How well do first-principles methods describe C5H5BrCuIN2 (P21/c)?

Volume
- calculated, r²SCAN+rVV10: 12.73 Å³/atom
- lab: 13.26 Å³/atom (180 K, diffraction)